Calculated properties

Crystal, Symmetry, Case, Method, Result, lab value
trigonal Nb2Ti3Mo4, P-3m1, -, TM, density of electronic states g(E) within roughly 0.2 eV on either side of the Fermi level 1.087 states/eV per atom, -
monoclinic CeAs5, P21/m, pressure: 3 GPa, PET-OMat-S (machine-learned potential), volume 21.9 A^3/atom, -
rhombohedral MgPb3S3Se, R3m, -, r²SCAN, ΔH_f -0.86 eV/atom, -
tetragonal Mo4ZrN4, I4/m, -, r2SCAN+SOC, ΔH_f -0.58 eV/atom, -
tetragonal ScPb2NbO6, P4/mmm, -, PET-OMat-S (machine-learned potential), lowest zone-centre optic mode frequency (negative when imaginary) -202.3 cm⁻¹, -
triclinic C12H8N2Se4, P-1, -, mBEEF, calculated E_g^dir 0.881 eV, -
cubic CdZrCu4, F-43m, -, BLYP, ΔH_f -0.15 eV/atom, -
AlB2-type chromium diboride, -, -, r²SCAN, density of electronic states g(E) within roughly 0.4 eV on either side of the Fermi level 0.509 states/eV per atom; largest local spin magnetic moment μ_spin 2.073 Bohr magnetons, "ordered moment 0.5 μB (hexagonal C32 (AlB2-type), single crystal, for Cr, neutron scattering)"